C17H13F3O5S (P-1): calculated and measured properties

Volume: calculated: CHGNet 0.3.0+D3(BJ) (machine-learned potential) 9.806 Å³/atom; rVV10 10.09 Å³/atom | expt.: 10.85 Å³/atom (273 K, diffraction)